First-principles data

Calculations on orthorhombic SrCrU₂N₅ in Immm with r²SCAN yield a volume of 13.4 Å³/atom.

Experimentally, K2NiMo2O8 (Cmce) has a volume of 16.80 Å³/atom (diffraction). With r²SCAN+U, we obtain for orthorhombic K₂NiMo₂O₈ in Cmce a volume of 16.9 Å³/atom.

Calculations on triclinic C₂₄H₁₆Cu₄N₃₀ in P1̄ with r²SCAN+rVV10 yield a volume of 10.7 Å³/atom.

With r²SCAN, we obtain for orthorhombic Sr₂PaN₃ in Fddd a volume of 17.3 Å³/atom.

With r²SCAN+rVV10, we obtain for C14H10Cl4Fe2N8 in P21/c a volume of 11.2 Å³/atom.

Calculations on monoclinic Sn₆Te₅S in C2/m with r²SCAN+rVV10 yield a volume of 30.4 Å³/atom.

Measurements on Ag2Te (P21/c) find a volume of 22.58 Å³/atom (295 K, diffraction). With r²SCAN, we obtain for Ag2Te in P212121 a volume of 23.1 Å³/atom.

Calculations on tetragonal Sr₂PtO₄ in I4₁/acd with r²SCAN yield a volume of 14.0 Å³/atom.

With r²SCAN+rVV10, we obtain for monoclinic CdPdBr₅ in C2/c a volume of 27.9 Å³/atom.

With r²SCAN+rVV10, we obtain for monoclinic Tl₆I₃ClF₂ in C2/m a volume of 31.6 Å³/atom.

With r²SCAN, we obtain for rhombohedral Rb₂U₃HfO₁₂ in R3̄m a volume of 18.5 Å³/atom.

With r²SCAN, we obtain for monoclinic Ti₂Pd₃Cu₂ in C2/m a volume of 14.1 Å³/atom.

Calculations on tetragonal W₂MnFe₅B₂ in P4/mbm with r²SCAN yield a volume of 10.6 Å³/atom.

Calculations on cubic HfMn₄In in F4̄3m with r²SCAN yield a volume of 16.1 Å³/atom.

Calculations on C26H18N6O12 in P-1 with r²SCAN+rVV10 yield a volume of 9.7 Å³/atom.

Calculations on orthorhombic La₃RhSn in Amm2 with r²SCAN yield a volume of 30.8 Å³/atom.

Calculations on monoclinic InSnF₃ in P2₁/m with r²SCAN+rVV10 yield a volume of 18.3 Å³/atom.

With r²SCAN+rVV10, we obtain for triclinic C₆H₂ClLi₂N₉ in P1 a volume of 10.5 Å³/atom.

With r²SCAN, we obtain for tetragonal Mg₂VCo₅B₂ in P4/mbm a volume of 10.5 Å³/atom.

With r²SCAN, we obtain for NaPHSe3 in C2/m a volume of 23.1 Å³/atom.

With r²SCAN+rVV10, we obtain for monoclinic H₂ICl₂ in C2/c a volume of 26.0 Å³/atom.

With r²SCAN, we obtain for triclinic La₆RhGe₂S₁₄ in P1 a volume of 23.6 Å³/atom.

Calculations on Sc6Pt5In in Cmmm with r²SCAN yield a volume of 18.4 Å³/atom.

Calculations on cubic Fr₂InAmI₆ in Fm3̄m with r²SCAN+rVV10 yield a volume of 48.3 Å³/atom.